First-principles data

Q: What does PET-OMat-S (machine-learned potential) give for MoNi5Si6 [No. 99]?
A: The mean atomic volume is 12 Å3/atom.

Task: estimate the PBEsol result for Y2Cu2In [No. 127].
Answer: near-Fermi-level density of states (DOS, window half-width ≈ 0.2 eV) 0.779 states/eV per atom

Task: estimate the PET-OMat-S (machine-learned potential) result for LiLuNiGe [No. 216].
Answer: lowest Γ-point phonon frequency excluding acoustic modes (imaginary reported as negative) 155.1 cm-1

Task: estimate the r2SCANh result for Li5AgS4 [No. 12].
Answer: threshold energy for strong absorption (10 per micrometer) 1.627 eV, reflectance at 589 nm 36.09 %, real part of the complex refractive index at 589 nm 2.092, extinction coefficient at 589 nm 1.880, real part of the complex refractive index at 193 nm 2.044 and extinction coefficient at 193 nm 0.761

Q: What does CAM-B3LYP give for GaB2As3 [No. 44]?
A: The calculated direct band gap is 4.431 eV.

Task: estimate the HSE06 result for TaAsTe [No. 129].
Answer: near-Fermi-level density of states (DOS, window half-width ≈ 0.2 eV) 0.428 states/eV per atom

Task: estimate the HSE06+D3 result for C6HBr2N3O6 [No. 5] (at 1.5 GPa).
Answer: calculated direct band gap 3.516 eV

Q: What does PBEsol give for ordered Cd0.625Hg0.375S [No. 156]?
A: The mean atomic volume is 25 Å3/atom.

Q: What does HSE06+D3 give for C6H6S6 [No. 14] (+1.6% uniaxial strain along [010])?
A: The mean atomic volume is 14 Å3/atom.
Measurements on unstrained C6H6S6 (P21/c) find a volume of 14.51 Å³/atom (293 K, diffraction).

Q: What does PET-OMat-S (machine-learned potential) give for CaPdAl4 [No. 63]?
A: The bulk modulus K is 72 GPa.

Task: estimate the HSE06 result for AuTaF6 [No. 132].
Answer: calculated bandgap energy 3.7 eV

Task: estimate the r2SCAN result for InAl5AsSb5 [No. 156].
Answer: mean atomic volume 29 Å3/atom

Q: What does r2SCAN give for Pb3Sn2CdTe6 [No. 12]?
A: The mean atomic volume is 33 Å3/atom.

Task: estimate the GW (G0W0 from LDA) result for LiSr2AuO4 [No. 123].
Answer: calculated bandgap energy 3.1 eV

Q: What does HSE06+D3(BJ) give for VW3S2Se6 [P-6m2]?
A: The highest spin magnetic moment among all atomic sites is 1.267 Bohr magnetons.

Q: What does HSE06 give for Rb2CdSnTe4 [No. 121]?
A: The formation energy is -0.8 eV/atom.

Task: estimate the evGW0@PBEsol result for ZrMoWO8 [No. 8] (+1.5% uniaxial strain along [010]).
Answer: calculated direct band gap 5.000 eV

Q: What does LDA give for LaY2RhPd2Ge3 [No. 38]?
A: The near-Fermi-level density of states (DOS, window half-width ≈ 0.2 eV) is 0.428 states/eV per atom.

Q: What does AM05 give for D022 NbPd3 [I4/mmm]?
A: The mean atomic volume is 15 Å3/atom.
In experiments on it, the volume is 15.01 Å³/atom (diffraction).

Task: estimate the MS-B86bl result for zincblende magnesium telluride (remark: doubtful: it includes the strain energy of another functional's geometry).
Answer: total energy with respect to the P-3m1 structure -60.83 meV atom⁻¹

Task: estimate the BEEF-vdW result for copper manganese tin sulfide [No. 39].
Answer: net spin moment 0.6 μ_B/atom
As measured, Cu2MnSnS4 (I-42m) has a saturation moment per atom of 0.5875 μB (in a saturating field, 1.4 K, vibrating-sample magnetometry).

Q: What does LDA give for Cu9In2Ge [No. 123] (+2% biaxial strain in the (110) plane)?
A: The near-Fermi-level density of states (DOS, window half-width ≈ 0.4 eV) is 0.299 states/eV per atom, the E_strained − E_unstrained is 7.570 meV atom⁻¹ and the average in-plane stress (tensile positive) is 4.591 GPa.

Task: estimate the PBEsol result for CuZnTe2 [No. 156].
Answer: mean atomic volume 26 Å3/atom

Q: What does PBEsol give for Ba2SrY3Ag3Sn3 [No. 44] (+1% biaxial strain in the (100) plane)?
A: The near-Fermi-level density of states (DOS, window half-width ≈ 0.4 eV) is 0.597 states/eV per atom, the E_strained − E_unstrained is 1.103 meV atom⁻¹ and the average in-plane stress (tensile positive) is 0.680 GPa.